WSe3 [P6/mmm] by DFT-PBE => elastic modulus C33 148.2 GPa, elastic modulus C44 13.34 GPa, Poisson's ratio (Hill) 0.281, longitudinal sound speed in the polycrystalline material 4.250 km/s, polycrystalline transverse sound velocity 2.347 km/s, Debye temperature from elastic constants 243.2 K
Hf4ZrTiSi2O16 [P-4m2] by PET-OMat-S (machine-learned potential) => elastic modulus C44 5.66 GPa, Poisson's ratio (Hill) 0.419
pilsenite (Bi4Te3), +3% biaxial strain in the (0001) plane by DFT (LDA) => E(ε) − E(0) 11.94 meV per atom, average in-plane stress (tensile positive) 1.867 GPa
Ba3SeTe2 [P-6m2] by MACE-MPA-0 (machine-learned potential) => B_0 30 GPa
Cu2Se2Tl [#139], -1.5% uniaxial strain along [100] by PET-OMat-S (machine-learned potential) => cell volume per atom 21.4 Å³/atom
CoRh [#166], +1.6% uniaxial strain along [0001] by DFT-r2SCAN => electronic density of states near the Fermi level (within about 0.2 eV) 1.025 states/eV per atom, mean magnitude of the group velocity on the Fermi surface 4.234 10⁵ m/s, spin polarization near E_F -62.65 %, largest local spin magnetic moment μ_spin 2.119 μ_B
CdMgO6Sn2 [#31], +1.5% biaxial strain in the (001) plane by MACE-MPA-0 (machine-learned potential) => cell volume per atom 12.1 Å³/atom
CuMnO8P2 [#11] by PBE+U => lattice constant a 5.166 angstrom, length of lattice vector b 6.052 angstrom, lattice parameter c 10.13 angstrom, β (conventional cell) 94.10 degrees
HfMoCN [Pm] by PET-OMat-S (machine-learned potential) => isotropic shear modulus μ (Hill approximation) 128.0 GPa, Young's modulus (Voigt–Reuss–Hill average) 328.9 GPa
rock-salt HNa by DFT-PBEsol (remark: doubtful; without LO-TO splitting) => maximum zone-center phonon frequency (no LO-TO splitting) 522 cm^-1; vs experiment: highest zone-centre phonon = 500.3 cm⁻¹ (powder, zone-centre TO phonon)
beta′-AgZn [Pm-3m] by DFT-PBE => electronic density of states near the Fermi level (within about 0.2 eV) 0.250 states/eV per atom, mean magnitude of the group velocity on the Fermi surface 14.02 10⁵ m/s, isotropic shear modulus μ (Hill approximation) 22.27 GPa, Young's modulus (Voigt–Reuss–Hill average) 61.80 GPa, elastic modulus C11 97.69 GPa, elastic modulus C12 88.77 GPa; vs experiment: C11 = 101.9 GPa (ultrasonic pulse-echo data of Matsuo 1980)
C2La6SiZn [#123] by DFT-PBEsol => electronic density of states near the Fermi level (within about 0.2 eV) 0.992 states/eV per atom
AuC6 [#191], at 3 GPa by r²SCAN+SOC => electronic density of states near the Fermi level (within about 0.2 eV) 0.174 states/eV per atom
GeMoSi3W [#8], +1% biaxial strain in the (001) plane by PET-MAD-S 1.6 (machine-learned potential) => E(ε) − E(0) 3.686 meV per atom, average in-plane stress (tensile positive) 4.207 GPa
CoFe2Ni2Pt3 [#25], +4.5% shear strain between [001] and [010] by DFT-PBE => magnetic moment per atom 1.30 μ_B/atom
AuCdGe8 [#65] by DFT-PBEsol => ΔE_f 0.17 eV/atom